Simulation summary

Within GGA-PBE, Sr₂BiTaO₆ (space group Pmm2) is found to have a theoretical Eg (direct) of 2.167 eV.
MgGeN₂ (space group R3m) was studied in GGA-PBE, where its formation energy per atom equals -0.36 eV per atom.
Within RPBE+D3, 4H hexagonal Ag (+6.75% shear deformation between [11̄00] and [0001]) is found to have a mean density of states in a window of roughly ±0.2 eV centred on EF of 0.274 states/eV per atom.
Within GLLB-SC, ordered Hf₀.₅Zr₀.₅O₂ (space group Cmmm) ((001) plane strained biaxially by +1.5%) (remark: doubtful) is found to have an effective mass of electrons of 1.00 m₀.
ordered CoGa₀.₆Al₀.₄ (space group R3̄m) was studied in MACE-MPA-0 (machine-learned potential), where its G_Hill equals 92.56 GPa and its Young's modulus (Voigt–Reuss–Hill average) equals 237.9 GPa.
ErVC₂ (space group R3̄m) was studied in GGA-PBEsol, where its net magnetic moment μ equals 0.69 μ_B/atom.
cubic GeSe was studied in r²SCAN, where its formation energy per atom equals -0.14 eV per atom. Experimentally, GeSe (Pnma) has a formation enthalpy of -50.3 kJ/mol (298.15 K, fluorine combustion calorimetry).
InScAl₂N₄ (space group P4̄2m) (at the lattice parameters of InGaAl₂N₄) was studied in HSE, where its theoretical band gap equals 3.70 eV.
Within GGA-PBEsol, ordered Cd₀.₂₅Zn₀.₇₅Se (space group P4̄3m) ((001) plane strained biaxially by +0.8%) is found to have an effective mass of electrons of 0.08 m₀.
Within GGA-PBEsol, InGaSTe (space group Pmn2₁) (uniaxial strain ∥ [100]: +3%) is found to have a longest Te bond length in the first coordination shell of 2.712 angstrom and a mean strain normal to the load axis of -1.177 %.
K2S3 (space group Cmc21) (+1.5% biaxial strain in the (001) plane) was studied in r2SCAN+D3(BJ)-ATM, where its energy relative to the unstrained structure equals 1.619 meV/atom and its avg. in-plane stress (+ = tension) equals 0.646 GPa.
Within PBE+D3(BJ), SnPt2S6 (space group P-3m1) (-2% biaxial strain in the (0001) plane) is found to have a lattice parameter a of 3.529 angstrom, a cell length c of 15.80 angstrom, a mass per unit volume of 6.833 g/cc, an average nearest-neighbor distance ⟨dNN⟩ of 2.436 angstrom, a minimum distance from Sn to its nearest neighbors of 2.546 angstrom and a longest Sn bond length in the first coordination shell of 2.546 angstrom.
Within DFT-LDA, CsCl-type RuGa is found to have a mean density of states in a window of roughly ±0.2 eV centred on EF of 0.952 states/eV per atom, an average Fermi velocity of 4.614 10⁵ m/s, a free-carrier plasma energy averaged over all directions of 7.373 eV and a product of resistivity and electron mean free path, averaged over directions of 5.763 10⁻¹⁶ Ω m².
MgCd₂HgTe₄ (space group Amm2) was studied in GGA-PBE, where its lowest optical phonon frequency at Γ (imaginary shown as negative) equals 22.62 cm^-1.
PbTi₂HfO₆ (space group P4/mmm) was studied in GGA-PBEsol, where its mass per unit volume equals 8.341 g/cc, its average nearest-neighbor distance ⟨dNN⟩ equals 2.067 angstrom, its lattice parameter a equals 5.563 angstrom, its cell length c equals 3.714 angstrom and its mean bond length between the Hf site and its 12 nearest neighbours equals 2.624 angstrom.
Within GGA-PBE, Y₃Sc₂In₃N₈ (space group Pm) (uniaxial strain ∥ [010]: -1.5%) is found to have a mean atomic volume of 16.4 Å3/atom.
RuCoTiSi₆ (space group Imm2) was studied in GGA-PBEsol (remark: doubtful: it includes the strain energy of another functional's geometry), where its formation energy per atom equals -0.47 eV per atom.
NaTaO₃ (space group R3̄) was studied in GGA-PBE (remark: doubtful), where its reciprocal of the direction-averaged inverse hole effective mass equals 2.315 m₀.
IrAg₃ (space group Pmm2) was studied in GGA-PBEsol (remark: doubtful), where its average Fermi velocity equals 3.741 10⁵ m/s.
InScZnO₄ (space group R3m) ((0001) plane strained biaxially by +2%) was studied in DFT-LDA, where its (0001) out-of-plane strain equals -1.843 %.
HCdOCl (space group P63mc) (+1.2% uniaxial strain along [11-20]) was studied in GGA-PBE, where its energy relative to the unstrained structure equals 0.368 meV/atom and its applied uniaxial stress (σ > 0 for tension) equals 0.673 GPa.
Within rev-vdW-DF2+U, Mg₂FeClBr₅ (space group P3m1) is found to have a net magnetic moment μ of 0.44 μ_B/atom.
Within PBE+D3, thortveitite-type In₂Ge₂O₇ ((010) plane strained biaxially by +2.4%) is found to have an effective mass of electrons of 0.21 m₀.
Tl9Sb2AsS9 (space group P3m1) was studied in GGA-PBE, where its theoretical Eg (direct) equals 1.531 eV.
Within HSE06@PBE, δ-GaSe is found to have a theoretical band gap of 1.55 eV. In the lab, GaSe (P63mc) shows a band gap of 3.5 eV (film, 1 layer, 77 K, scanning tunnelling spectroscopy).
BiNiO₃ (space group R3c) (ferromagnetic configuration) was studied in r²SCAN (remark: doubtful), where its net magnetic moment μ equals 0.20 μ_B/atom.
Within r2SCAN+rVV10, bcc Mo is found to have a mean density of states in a window of roughly ±0.2 eV centred on EF of 0.566 states/eV per atom, an average Fermi velocity of 8.359 10⁵ m/s, a G_Hill of 131.3 GPa, a Young's modulus (Voigt–Reuss–Hill average) of 340.2 GPa, an elastic tensor component C11 of 501.8 GPa and an elastic tensor component C12 of 164.8 GPa. Measurements on it find a shear modulus of 125.6 GPa, a Young's modulus of 324 GPa (bcc, 298 K), a C11 of 460 GPa (bcc, single crystal, 298 K) and a C12 of 176 GPa (bcc).
Within PET-OMat-S (machine-learned potential), Cs2AuTlI6 (space group P4/mmm) is found to have an elastic tensor component C44 of 1.50 GPa and a Hill-averaged Poisson ratio of 0.353.
Within GGA-PBE, RuCoPdNi (space group Pmmm) ((001) plane strained biaxially by +1.5%) is found to have a net magnetic moment μ of 1.09 μ_B/atom.
Mn₃PtN (space group R3̄m) was studied in r²SCAN, where its net magnetic moment μ equals 0.00 μ_B/atom.
Within GGA-PBEsol, BAlNSb (space group R3m) (at a pressure of 4 GPa) is found to have a lattice parameter a of 2.785 angstrom, a cell length c of 23.36 angstrom, a mass per unit volume of 5.510 g/cc, an average nearest-neighbor distance ⟨dNN⟩ of 1.955 angstrom and a mean bond length between the B site and its 3 nearest neighbours of 1.641 angstrom.
MgCd₂S₂Se (space group P3m1) was studied in DFT-LDA, where its mean atomic volume equals 24.7 Å3/atom.